r2SCAN+rVV10 gives a neutral S interstitial in 2H-MoS2 (space group P63/mmc) (under +0.75% of biaxial strain in the (0001) plane, 24-atom cell, Mo-rich) a formation energy of 4.13 eV.

PBE predicts that monoclinic Mg4Cd2SSe2Te3 (space group Cm, #8) has an energy of mixing from Cd6SSe2Te3 and Mg6SSe2Te3 in the Cm structure of 11.04 meV/atom.

PBEsol predicts that tetragonal germanium(IV) oxide(100) (slab thickness = 6.6 Å) has an ionization energy of 8.48 eV.

PBE+D3(BJ) gives an atomically thin sheet of monoclinic Hf4S3Se5 (space group Cm, #8) (2L) an ionization energy of 5.61 eV.

PBE predicts that PdCo5NiAgIn4 (space group Pmm2) has a density of states within about 0.4 eV of the Fermi level of 1.079 states/eV per atom, a spin polarisation near the Fermi level of -49.04 % and a largest spin moment on one atom of 1.386 μB.

GFN1-xTB (tight binding) gives monoclinic Ge2Si3 (space group Cm, #8) a computed band gap of 0.38 eV.

PBEsol gives rhombohedral GaSc2AlO6 (space group R3, #146) (remark: doubtful: it includes the strain energy of another functional's geometry) a formation energy of -3.01 eV/atom.

PW91 gives orthorhombic Ag2NiSn(100) (space group Pmn21, #31) (slab thickness = 9.1 Å) (remark: doubtful) a density of states within about 0.2 eV of the Fermi level of 0.552 states/eV per atom.

PBE+D3(BJ) gives a sheet of K2Pb3C3O9F2 (space group P63/mmc) (1 layer) a mean distance to the nearest neighbour of 1.708 Å, a height between the outermost atoms of 9.429 Å and a lattice constant a of 5.289 Å.

PET-OMat-S (machine-learned potential) predicts that orthorhombic PdNiSi2 (space group Pmn21, #31) has a bulk modulus of 150 GPa.

PBE gives neutral V_N (next to 3 Al and 1 In) in trigonal ScIn3Al2N6 (space group P3m1, #156) (36 atoms per supercell) a mean outward shift of the defect site's first shell of neighbours of 0.129 Å and a largest shift of a host atom of 0.370 Å.

PBEsol gives trigonal B2NP(11-20) (space group P3m1, #156) (slab thickness = 8.6 Å) an electron affinity of 3.99 eV.

r2SCAN predicts that an atomically thin sheet of monoclinic BiSb5Se3Te6 (space group Cm, #8) (2L) (remark: doubtful) has an ionization energy of 5.00 eV.

PBE gives trigonal Ga5AlN6(10-10) (space group P31m, #157) (slab thickness = 4.8 Å) a computed band gap of 1.29 eV.

LDA gives the (100) surface of TaNbCN (space group Pmm2) (7.8 Å film) a work function of 4.23 eV.

SCAN gives neutral Ag_Al (next to 4 Ag and 8 Al) in orthorhombic AgAl3 (space group Cmmm, #65) (32-atom supercell, Ag-rich conditions) (remark: doubtful: it includes the strain energy of another functional's geometry) a formation energy of -0.22 eV.

PBEsol gives the (010) surface of TaWMoP3 (space group Amm2) (9.7 Å film) a mean distance to the nearest neighbour of 2.436 Å, a distance between the film's outermost nuclei of 8.601 Å and a shortest distance between two atoms of 2.377 Å.

HSE06@PBE gives monoclinic SnSiO4(010) (space group P21/c, #14) (slab thickness = 4.6 Å) a computed smallest direct gap of 3.749 eV.

PBEsol gives neutral As_P in cubic Ga4As3P (space group P-43m, #215) (32-atom supercell, referenced to the pure elements) a formation energy of 0.13 eV.

PBE predicts that rutile titanium(IV) oxide(100) (slab thickness = 9.3 Å) has an ionization energy of 7.68 eV. When TiO2 (P42/mnm) is measured, the ionisation energy is 8 eV ((110) face).

PBE0@PBE gives a sheet of SnSSe (space group C2/m) (2 layers) a computed band gap of 2.23 eV. In experiments on SnSSe (alloy, P-3m1), the band gap is 1.59 eV (nanostructure, diffuse reflectance).

PBEsol predicts that tetragonal Th2Zn (space group I4/mcm, #140) has a bulk modulus of 76 GPa.

PBEsol predicts that hexagonal TaWN2 (space group P-6m2, #187) has a volume of 10.4 Å³/atom.

RPBE predicts that monoclinic H4MnO2Cl2 (space group C2/m, #12) has a largest spin moment on one atom of 4.443 μB.

PBE gives neutral V_Si in trigonal Ti3Co3GeSi2 (space group P31m, #157) (27-atom supercell, referenced to the pure elements) a formation energy of 3.45 eV.

r2SCAN predicts that an atomically thin sheet of Mo2WSe3Te3 has a highest zone-centre vibration of the computed cell of 317.3 cm⁻¹.

RPBE gives tetragonal VTaO4 (space group I41md, #109) (remark: doubtful: it includes the strain energy of another functional's geometry) a formation energy of -2.44 eV/atom.

PW91 predicts that orthorhombic TiMn2Sn(100) (space group Ama2, #40) (slab thickness = 8.8 Å) (remark: doubtful: it includes the strain energy of another functional's geometry) has a surface energy of 1.33 J/m2.

PBEsol gives cubic manganese monogermanide (space group P213, #198) a lattice constant a of 4.686 Å, a density of 8.236 g/cm³, a mean distance to the nearest neighbour of 2.388 Å and a shortest distance between two atoms of 2.388 Å. In experiments on MnGe (P213), a = 4.795 Å (B20 (FeSi type), X-ray powder diffraction).

PBEsol predicts that Al_Pb in a sheet of plumbous oxide (x_Al = 6.25%) has a computed widest gap near the Fermi level of 2.601 eV and a computed gap between filled and empty levels of 0.000 eV.

r2SCAN gives the (11-20) surface of Sn3SSeTe (space group P3m1) (4.2 Å film) a surface energy of 0.13 J/m2.

PBE predicts that orthorhombic dilithium cuprate (space group Immm, #71) (remark: doubtful: it includes the strain energy of another functional's geometry) has a formation energy of -1.36 eV/atom. In the lab, Li2CuO2 (Immm) shows a formation enthalpy of -780.6 kJ/mol, or -1.618 eV/atom (powder, 298 K, HCl solution calorimetry at room temperature).